Calculated properties

Crystal  Space group  Functional  Remark  Calculated bandgap energy [eV]  observed
ZnSc3Ga5TiO15  C2/m  DD-RSH-CAM with spin-orbit coupling  -  5.92  -
NiWO4  P2/c  r2SCAN meta-GGA  -  2.17  band gap = 2.97 eV (wolframite)
Ca3Te2Se  P6_3/mmc  HSE06 hybrid DFT  -  2.43  -
Rh2Ge3Te3  P-1  r²SCAN+rVV10  -  0.00  -
GaCa4NaAs2Te3  P2_1/c  HSE06 hybrid DFT  -  1.95  -
GaZn3Mg8Se12  Cm  HSEsol  -  1.08  -
PaO(CO3)(OH)  P2_1  HSE06 hybrid DFT  -  3.88  -
YLi6N3  C2/m  HSE06 hybrid DFT  -  2.88  -
Au4KCs4Br  P4/mmm  HSE06 hybrid DFT  -  0.73  -
CaSr2Li4Si2N6  C2/m  r2SCAN meta-GGA  -  2.71  -
LiInN  P-6m2  r2SCAN meta-GGA  -  0.91  -
Nb4Sc4Ba7RbO24  P-43m  DFT (PBEsol)  -  0.00  -
BaSr3Te2Se2  P4/nmm  HSEsol  -  2.05  -
GeTe3  Pmm2  r²SCAN+rVV10  -  0.00  -
Al4InNa3Rb8F24  Pm-3m  r2SCAN meta-GGA  -  4.45  -
Be2CdMg2Te5  C2  HSE06 hybrid DFT  -  2.98  -
BiCdO2Cl  P21/m  r²SCAN+rVV10  -  3.47  -
BaCuScS3  Cmcm  HSE06 hybrid DFT  -  1.76  band gap = 2.06 eV (powder, diffuse reflection spectroscopy)
AlZnRbF6  Imma  HSE06 hybrid DFT  -  7.38  -
SnAlCaN3  R3m  HSE06 hybrid DFT  -  3.46  -
Cr25In4Zn75N104  P1  HSE06 hybrid DFT  -  1.54  -
K4OS  Pnna  HSE06 hybrid DFT  -  2.36  -
Mg6AsPN2  Imm2  G0W0 with spin-orbit coupling  -  2.72  -
Pt3Ho5  P6_3/mcm  r2SCAN meta-GGA  4f levels left out  0.00  -
TcPbO3  I4/mcm  HSE06 hybrid DFT  -  2.47  -
NaB4P5  P-4m2  HSE06 hybrid DFT  -  2.09  -
AlGaLiO2N  Cmc2_1  HSE06 hybrid DFT  -  4.36  -
Cr7FeN8  P2/m  HSE06 hybrid DFT  -  1.55  -
Zr15Hf4ScLiO39  P1  HSE06 hybrid DFT  -  2.21  -
Ti2V2O9  C2/m  r2SCAN meta-GGA  -  2.14  -
yttrium hafnate (Y2Hf2O7)  Ama2  HSE06 hybrid DFT  -  5.55  -
NbSbO4  C2/c  HSE06 hybrid DFT  -  3.20  NbSbO4 (Pna21): band gap = 3.12 eV (powder)